Computed values

[DFT (LDA)] PtNiGe in P63/mmc, #194 (remark: doubtful: it includes the strain energy of another functional's geometry): energy of formation = -0.30 eV/atom
[DFT (LDA)] Li2TaNbO6 in R-3 (remark: doubtful): hole mass (harmonic mean over directions) = 1.633 m_e
[DFT-PBE] rock-salt YSb in Fm-3m: density of states within about 0.2 eV of the Fermi level = 0.144 states/eV per atom, shear modulus (Hill average) = 35.14 GPa, Young's modulus (Hill average) = 88.21 GPa, elastic constant C11 = 144.6 GPa, elastic constant C12 = 17.71 GPa, elastic constant C44 = 23.14 GPa
[DFT-HSE06] indium(II) telluride (InTe) in P63/mmc, #194: theoretical smallest direct gap = 1.014 eV; vs observed: InTe (P63/mmc): band gap 1.8 eV (film, 2 layers, scanning tunnelling spectroscopy)
[DFT-PBE] rock-salt yttrium monosulphide in Fm-3m, #225, on the lattice of ErS: mean distance to the nearest neighbour = 2.785 Å, mean distance from the Y site to its 6 nearest neighbours = 2.785 Å
[DFT (LDA)] CoNi in Fd-3m, #227: density of states within about 0.4 eV of the Fermi level = 1.188 states/eV per atom, spin polarisation near the Fermi level = -64.55 %, largest spin moment on one atom = 1.639 μB; vs observed: CoNi (Fm-3m): ordered moment 1.8 μB (for Co, neutron diffraction)
[DFT-PBEsol] Hg2PF in R3m, at 6 GPa: density of states within about 0.2 eV of the Fermi level = 0.153 states/eV per atom
[DFT-r2SCAN] titanium disulphide (TiS2), atomically thin sheet, on the lattice of VS2 (remark: doubtful): density of states within about 0.2 eV of the Fermi level = 0.189 states/eV per atom
[DFT-PBEsol] Fe3CoPt3Ni5 in Pmmm, #47, +0.75% shear strain between [001] and [100]: mean distance to the nearest neighbour = 2.505 Å, shortest distance from Pt to its first shell of neighbours = 2.551 Å, longest distance from Pt to its first shell of neighbours = 2.676 Å
[DFT (LDA)] bcc Fe in Im-3m: elastic Debye temperature = 553.5 K; vs observed: Debye temperature 453 K (calorimetric, heat capacity Debye fit)
[PET-MAD-S 1.6 (machine-learned potential)] Mg4Sb2O9 in P-3c1, #165: shear modulus (Hill average) = 92.78 GPa, Young's modulus (Hill average) = 231.6 GPa, elastic constant C11 = 287.9 GPa, elastic constant C12 = 105.2 GPa, elastic constant C13 = 78.69 GPa, elastic constant C33 = 279.3 GPa
[GFN1-xTB (tight binding)] In5NP4 in R3m (remark: without LO-TO splitting): top optical phonon = 417 cm-1
[DFT-PBEsol] In4AlP5 in R3m, #160, +1% uniaxial strain along [0001]: lattice constant a = 4.089 Å, lattice constant c = 50.73 Å, density = 4.348 g/cm³, mean distance to the nearest neighbour = 2.490 Å, shortest distance from P to its first shell of neighbours = 2.370 Å, longest distance from P to its first shell of neighbours = 2.570 Å
[HSE06@PBE] SnBi4Te7 in P-3m1, #164, -1.5% biaxial strain in the (0001) plane: theoretical band gap = 0.65 eV
[rigid-ion Morse (force field)] SnSiO4 in Fmmm, #69 (remark: without LO-TO splitting): top optical phonon = 1006 cm-1
[DFT-PBEsol] TiZrO4 in R-3m, #166: mean electron mass = 1.60 m_e
[rev-vdW-DF2] WMoSe4 in P-6m2, #187, +2% biaxial strain in the (0001) plane, other dimensions held (remark: without LO-TO splitting): top optical phonon = 336 cm-1
[r2SCAN+rVV10] Ge2SbBiS5 in P3m1: volume = 22.7 Å³/atom
[DFT-HSE06] Al3PAs2 in I-4m2, #119: theoretical band gap = 2.14 eV
[PBE0@PBE] Hf2SnGeO8 in Cmmm, #65, -1.5% biaxial strain in the (010) plane: theoretical band gap = 4.85 eV
[DFT-PBE] indium gallium zinc oxide (InGaZnO4) in R3m, #160: lattice constant a = 3.356 Å, lattice constant c = 26.11 Å, density = 6.140 g/cm³, mean distance to the nearest neighbour = 2.009 Å, shortest distance from Zn to its first shell of neighbours = 1.997 Å, longest distance from Zn to its first shell of neighbours = 2.021 Å; vs observed: InGaZnO4 (R-3m): density 6.1 g/cm³ (single crystal, epitaxial film, X-ray reflectivity)
[DFT-PBE] CoPtPd2Si4 in Pm, #6, +1.5% uniaxial strain along [001]: volume = 14.3 Å³/atom
[DFT-PBEsol] Sc3GaN4 in R-3m: static permittivity = 48.2
[PET-OMat-S (machine-learned potential)] PbCdSeTe in R3m, #160: shear modulus (Hill average) = 15.83 GPa, Young's modulus (Hill average) = 42.58 GPa, elastic constant C11 = 68.52 GPa, elastic constant C12 = 36.44 GPa, elastic constant C13 = 34.69 GPa, elastic constant C33 = 63.18 GPa